formula, symmetry, case, method, remark, result, experimental value
tetrataenite (FeNi), -, -, MACE-MPA-0 (machine-learned potential), without LO-TO splitting, highest optical phonon frequency at Γ 251 cm^-1, -
Nb4VN5 (niobium vanadium nitride), "P-6m2, no. 187", -, PBE, -, "near-Fermi-level density of states (DOS, window half-width ≈ 0.2 eV) 0.138 states/eV per atom", -
O4SiTi, "F-43m, no. 216", -, PBEsol, -, VRH Poisson's ratio 0.398; longitudinal sound velocity vl (polycrystalline) 8.932 km s⁻¹; transverse wave speed cT in a polycrystalline solid 3.684 km s⁻¹; Debye temperature from elastic wave velocities 452.8 K, -
BiInGa2O6, P-3m1, -, PBEsol, -, directionally averaged hole effective mass (harmonic mean) 1.998 m_e, -
AsBrCd2, "P3m1, no. 156", +0.5% biaxial strain in the (0001) plane, PBEsol, without LO-TO splitting, highest optical phonon frequency at Γ 206 cm^-1, -
Mg5STe4, R3m, -, PBEsol, -, effective mass of electrons 0.22 m_e, -
rock-salt YSe, Fm-3m, +1.2% biaxial strain in the (001) plane, LDA, -, cell volume per atom 23 Å³ per atom, unstrained YSe (Fm-3m): volume = 23.19 Å³/atom (diffraction)
TiWO5 (titanium tungsten oxide), "I4mm, no. 107", -, PET-OMAD-S (machine-learned potential), -, cell volume per atom 17 Å³ per atom, -